When a B20 cobalt monosilicide(001) slab (4.4 Å thick film) is calculated with RPBE (remark: doubtful: it includes the strain energy of another functional's geometry), the surface formation energy is 1.68 J m⁻².
We ran DFT (PBEsol) on the (100) surface of Sn3Se2Te (Immm) (4.4 Å film) and found that its ionization potential is 4.42 eV.
When a neutral missing Al atom in GaAlN2 (gallium aluminum nitride) (Pmc21) (32-atom host supercell) is calculated with DFT (PBE), the total magnetization of the cell is 3 Bohr magnetons and the maximum local spin moment is 0.553 Bohr magnetons.
We ran PBE+D3(BJ) on a 2D sheet of 1T-tantalum disulphide (1 monolayer) and found that its cleavage energy is 0.59 J m⁻².
We ran DFT-LDA on a 2D sheet of SnGeSSe (Pmc21) (2-layer stack) (remark: doubtful) and found that its CBM depth below vacuum is 4.17 eV.
When a neutral missing Sn atom in SnSi3C4 (P-43m) (64-atom supercell, referenced to the pure elements) is calculated with DFT (PBEsol) (remark: doubtful: it includes the strain energy of another functional's geometry), the formation energy E_f is 5.46 eV.
We ran DFT (PBE) on PbSiGe2 (P-4m2) and found that its N(E) within ~0.4 eV of E_F is 0.122 states/eV per atom.
We ran PBE+D3(BJ) on a (010)-oriented slab of Ba2GeSi (around 8 Å in thickness, indices relative to the ordered structure's axes, outermost Si exchanged for Sb) and found that its N(E) within ~0.2 eV of E_F is 0.826 states/eV per atom.
We ran rev-vdW-DF2 on Zn replacing Pt in intermetallic Co2PtNi (Pmmm) (doped with 25% zinc) and found that its N(E) within ~0.4 eV of E_F is 1.224 states/eV per atom, its spin polarization P close to the Fermi level is -66.31 %, its total magnetization of the cell is 16.84 Bohr magnetons and its maximum local spin moment is 1.677 Bohr magnetons.
We ran PBEsol0 on BiSb3S6 (Cm) and found that its calculated energy gap is 1.35 eV.
When a sheet of BiInSe3 (R3m) (1 layer) is calculated with PBEsol+D3(BJ) (remark: doubtful: it includes the strain energy of another functional's geometry), the formation energy from the elements is -0.31 eV atom⁻¹.
We ran DFT (PBE) on a neutral Ba vacancy in BaTiO3 (Pm) (30-atom cell) (remark: doubtful: the moment doesn't fit the electron count, so bands are partly filled on this k-mesh) and found that its total magnetization of the cell is 1.44 Bohr magnetons and its maximum local spin moment is 0.167 Bohr magnetons.
When LiBaF3 (Pm-3m) is calculated with DFT (PBE), the calculated width of the largest electronic gap close to E_F is 6.646 eV and the calculated energy separation between the highest filled and lowest empty states is 6.646 eV. In the lab, LiBaF3 (Pm-3m) shows an optical gap of 10.08 eV (single crystal, VUV absorption edge).
When a neutral C vacancy (next to 4 Hf and 2 Zr) in Hf5ZrC6 (C2/m) (24-atom cell, from the pure elements) is calculated with LAK (remark: doubtful: it includes the strain energy of another functional's geometry), the formation energy E_f is 1.57 eV.
When Fe substituting for Ni in CoNiSi4 (P4/mmm) (1 in 4) is calculated with DFT-LDA, the N(E) within ~0.4 eV of E_F is 0.272 states/eV per atom.
We ran MACE-MPA-0 (machine-learned potential) on neutral antisite Al on the In sublattice (7-fold site) in In2GaAlO6 (indium gallium aluminum oxide) (Cm) (30-atom supercell, referenced to the pure elements) and found that its formation energy E_f is -3.44 eV.